Computed values

When RuIn3 [P42/mnm] is calculated with PBEsol, the cell volume per atom is 22 A^3/atom.

We ran PBE on Sn2AlGaMn2 [P4mm, tetragonal] (antiferromagnetic order between adjacent (001) planes) and found that its cell volume per atom is 18 A^3/atom.

We ran rev-vdW-DF2 on Ge2NF [Aem2] (at 4.5 GPa) and found that its cell volume per atom is 14 A^3/atom.

When a two-dimensional structure of germanium(II) selenide (GeSe) is calculated with PBEsol, the calculated E_gap is 0.9 eV.

We ran SevenNet-0 (machine-learned potential) on Mn2LiTe4 [Fd-3m, cubic] and found that its ΔEf is -0.3 eV per atom.

We ran LDA on BiTlCs2F6 [Fm-3m, cubic] and found that its ΔEf is -2.6 eV per atom.

We ran PET-OMat-S (machine-learned potential) on Ru6MoNb [P4/mmm, tetragonal] (biaxial ε∥ = +1%, (001) plane) and found that its cell volume per atom is 15 A^3/atom.

When Ga5Cu3Gd2 [Ibam, orthorhombic] is calculated with PBE+U, the total magnetic moment per atom is 0.0 Bohr magnetons per atom.

When WMoSSe3 [P3m1, trigonal] is calculated with GFN1-xTB (tight binding), the cell volume per atom is 19 A^3/atom.

We ran PBEsol on CaMg2N2 [P-3m1] and found that its Debye temperature from elastic constants is 714.5 K.

We ran PBE on ZnMgO2 [R-3m, rhombohedral] and found that its length of lattice vector a is 3.042 Å, its unit cell dimension c is 14.81 Å, its density ρ is 5.106 g cm⁻³, its average nearest-neighbor distance is 2.136 Å, its distance from magnesium to the closest atom in its first coordination shell is 2.124 Å and its maximum first-shell bond length around magnesium is 2.124 Å.

Measurements on LiBr (Fm-3m) find a Poisson's ratio of 0.256 (298 K, isotropic value quoted from compiled elastic data). Measurements on LiBr (NaCl structure, Fm-3m) find a Young's modulus of 37.67 GPa (polycrystal, 298 K, Voigt-Reuss-Hill average of single-crystal constants, from single-crystal elastic constants). Measurements on LiBr (rock salt, Fm-3m) find a shear modulus of 15.06 GPa (295 K, Hill average of single-crystal elastic constants, ultrasonic pulse), a longitudinal speed of sound of 3.613 km/s (300 K, Hill average of single-crystal elastic constants, ultrasonic pulse) and a transverse speed of sound of 2.083 km/s (295 K, Hill average of single-crystal elastic constants, ultrasonic pulse). We ran PET-OMAD-S+D3(BJ) (machine-learned potential) on wurtzite lithium bromide and found that its arithmetic mean of the Voigt and Reuss shear moduli is 4.83 GPa, its Young's modulus E in the Hill approximation is 13.55 GPa, its energy difference ΔE vs. the rock salt (B1) structure is 56.74 meV/atom, its νH is 0.403, its polycrystalline P-wave velocity is 3.090 km/s and its polycrystalline transverse sound velocity is 1.246 km/s.